First-principles data

crystal & symmetry & system & measured & functional & remark & calculated energy gap [eV] \\
\hline
ordered CdS$_{0.5}$Se$_{0.5}$ & P3m1 & (0001)-plane biaxial strain: -3.6% & - & PBE0 & - & 1.97 \\
orthorhombic LaScO3 & Pnma & +4.5% uniaxial strain along [100] & unstrained LaScO3 (Pnma): band gap = 6.0 eV (onset of optical conductivity) & HSE06 & - & 5.74 \\
Al$_{2}$GaN$_{3}$ & Immm & - & Al2GaN3 (alloy, P63mc): band gap = 4.87 eV (film, optical transmittance and reflectance) & PBEsol & - & 2.63 \\
ordered PtS$_{0.5}$Se$_{1.5}$ & - & 2D form, in-plane ε$_{xx}$ = ε$_{yy}$ = +2% & - & GFN1-xTB (tight binding) & - & 1.04 \\
Sb$_{2}$S$_{3}$ (antimony trisulfide) & - & 2D form, in-plane ε$_{xx}$ = ε$_{yy}$ = +1% & - & PW91 & - & 0.62 \\
Ni$_{2}$Cu$_{3}$Co$_{3}$ & Pmm2 & - & - & LDA & - & 0.00 \\
CuNaO & I4/mmm & (100) plane strained biaxially by -4.5%, remaining dimensions unchanged & - & PBE & - & 1.36 \\
GeBi$_{4}$Te$_{7}$ & P$\bar{3}$m1 & (0001)-plane biaxial strain: +1% & unstrained GeBi4Te7 (P-3m1): band gap = 0.22 eV (0 K, intrinsic conductivity against temperature) & HSE06@PBE & doubtful: the step to a band edge, which was taken from another method's bands, may not hold here & 0.57 \\
B2 NbRu & Pm-3m & - & - & optB88-vdW & - & 0.00 \\
GeSc2SeTe3 & - & sheet, +1% biaxial strain in its plane & - & LDA (VWN) & doubtful: so small a gap may close between the k-points & 0.03 \\
greenockite (cadmium sulfide) & - & - & band gap = 2.42 eV (bulk) & PBE0@PBE & - & 2.85 \\
ordered Cd$_{0.6}$Hg$_{0.2}$Mg$_{0.1}$Zn$_{0.1}$Te & Pm & (001)-plane biaxial strain: +1% & - & PBE & - & 0.26 \\
TiHfMgSrO$_{6}$ & F$\bar{4}$3m & - & - & PBE+SOC & - & 1.65 \\
W3MoSe8 & Pmm2 & -0.75% biaxial strain in the (010) plane & - & vdW-DF-cx & - & 0.80 \\
Ni5Ge2Al3 & P4/mmm & - & - & r2SCAN & - & 0.00 \\
Ni$_{2}$FeMn & Pmmm & (001)-plane biaxial strain: -3.6% & - & PBEsol & - & 0.00 \\